Janus SnSSe by r2SCAN+rVV10 -> lowest zone-center optical phonon frequency (negative if imaginary) 144.7 cm-1
WReS4, ultrathin sheet, uniaxial strain of -2% in the sheet plane, transverse to the shortest primitive vector by PBE+rVV10L -> density of states N(E) averaged over approximately EF ± 0.2 eV 0.494 states/eV per atom
ScYN2 [P4/mmm], at the lattice parameters of ScInN2 by MACE-MPA-0 (machine-learned potential) -> Hill-averaged shear modulus GH 163.8 GPa, Young's modulus (Voigt–Reuss–Hill average) 398.8 GPa, elastic stiffness constant C11 460.2 GPa, elastic stiffness constant C12 149.8 GPa, elastic stiffness constant C13 107.7 GPa, elastic stiffness constant C33 467.3 GPa
CdZnSeTe [P3m1], +1% biaxial strain in the (0001) plane, other dimensions held by PET-OMat-S (machine-learned potential) (remark: without LO-TO splitting) -> top zone-centre optical mode 167 cm-1
ordered Cd0.75Zn0.25Te0.5Se0.5 [Amm2], -1.2% uniaxial deformation along [001] by HSE06@PBE -> calculated minimum direct band gap 1.205 eV
BiCl3 [C2/m] by PET-OMat-S+D3(BJ) (machine-learned potential) -> cell volume per atom 31 A^3/atom; vs experiment: BiCl3 (Pna21): volume 27.58 Å³/atom (diffraction)
LuScSi2O7 [C2], C2 atomic arrangement with 100% mixed pairs by SevenNet-0 (machine-learned potential) -> cell volume per atom 12 A^3/atom
NaSn5 [P-42_1m] by LDA (VWN) -> density of states N(E) averaged over approximately EF ± 0.4 eV 0.255 states/eV per atom
PtNiSi2 [Pmc2_1], biaxial ε∥ = +3%, (100) plane by PBE -> lattice parameter a 3.343 angstrom, b-axis lattice constant 6.038 angstrom, unit-cell edge length c 5.572 angstrom, ρ_calc 9.152 g/cm3, mean nearest-neighbor separation 2.356 angstrom, minimum distance from Si to its nearest neighbors 2.326 angstrom
VTiSi4 [F222] by optB88-vdW -> density of states N(E) averaged over approximately EF ± 0.2 eV 0.333 states/eV per atom
ordered YIn0.5Ga0.5O3 [R3] by MACE-MPA-0 (machine-learned potential) -> cell volume per atom 13 A^3/atom
Sn2GePb [Pmm2], shear strain of +2.4% between the [010] and [001] directions by PBE -> density of states N(E) averaged over approximately EF ± 0.2 eV 0.132 states/eV per atom